Computed values

With HSE06, we obtain for chlorine on the selenium site (Cl_Se) (site 1 of 3) in triclinic Y2Bi2Se3Te3 (P1) (1 in every 9 substituted) a calculated maximum bandgap in the neighbourhood of the Fermi energy of 0.639 eV and a calculated highest occupied to lowest unoccupied eigenvalue gap of 0.000 eV.
With rSCAN, we obtain for a neutral gallium monovacancy (V_Ga) in trigonal Al2GaP2As (P3m1) (24-atom simulation cell) a calculated maximum bandgap in the neighbourhood of the Fermi energy of 1.208 eV and a calculated highest occupied to lowest unoccupied eigenvalue gap of 0.000 eV.
Calculations on hexagonal Cs2TiGe3O9 (P63/m) with HSE06 yield a calculated maximum bandgap in the neighbourhood of the Fermi energy of 4.647 eV and a calculated highest occupied to lowest unoccupied eigenvalue gap of 4.647 eV.
With PBE, we obtain for hexagonal BAs (P-6m2) a calculated maximum bandgap in the neighbourhood of the Fermi energy of 0.502 eV and a calculated highest occupied to lowest unoccupied eigenvalue gap of 0.502 eV. Experimentally, BAs (cubic (zinc blende), F-43m) has a band gap of 1.82 eV (single crystal, 300 K, UV-visible absorption).
With HSE06, we obtain for sulfur on the oxygen site (S_O) (next to 2 Ca and 4 Cd) in monoclinic CaCd5O6 (C2/m) (1 in every 12 substituted) a calculated maximum bandgap in the neighbourhood of the Fermi energy of 1.085 eV and a calculated highest occupied to lowest unoccupied eigenvalue gap of 1.085 eV.
Calculations on nitrogen on the oxygen site (N_O) in quartz-type GeO2 (1 in every 18 substituted) with PBE0@PBE (remark: doubtful) yield a calculated maximum bandgap in the neighbourhood of the Fermi energy of 3.965 eV. Experimentally, undoped GeO2 (hexagonal, quartz type, P3121) has a band gap of 6.6 eV.
With HSE03, we obtain for P substituting for Se in a sheet of MoSe2 (12.5% P) (remark: doubtful: the cells may be in different spin or electronic states, so their differences needn't come from the stated change) a calculated maximum bandgap in the neighbourhood of the Fermi energy of 1.316 eV, a calculated highest occupied to lowest unoccupied eigenvalue gap of 0.000 eV, a total spin moment per cell of 0.500 μ_B and a maximum atom-resolved spin moment of 0.119 μ_B.
Calculations on Ca substituting for Y in LaYS3 (P3m1) (1 in 6) with PBE yield a calculated maximum bandgap in the neighbourhood of the Fermi energy of 2.216 eV and a calculated highest occupied to lowest unoccupied eigenvalue gap of 0.000 eV. In the lab, undoped LaYS3 (P21/m) shows a band gap of 2.0 eV (at an unstated temperature).
Calculations on bismuth on the selenium site (Bi_Se) in trigonal Cd2SSe (P3m1) (1 in every 9 substituted) with HSE06 yield a calculated maximum bandgap in the neighbourhood of the Fermi energy of 0.380 eV and a maximum atom-resolved spin moment of 0.418 μ_B.
Calculations on neutral interstitial fluorine (F_i) in rhombohedral ZnCdGaAl3O8 (R3m) (28-atom simulation cell) with PBE yield a calculated maximum bandgap in the neighbourhood of the Fermi energy of 1.765 eV and a calculated highest occupied to lowest unoccupied eigenvalue gap of 0.987 eV.
With PBE0, we obtain for hexagonal HfC (P63mc) a calculated maximum bandgap in the neighbourhood of the Fermi energy of 2.235 eV and a calculated highest occupied to lowest unoccupied eigenvalue gap of 2.235 eV.
With HSE06, we obtain for monoclinic TaNbO5 (P2/m) a calculated maximum bandgap in the neighbourhood of the Fermi energy of 4.249 eV and a calculated highest occupied to lowest unoccupied eigenvalue gap of 4.249 eV.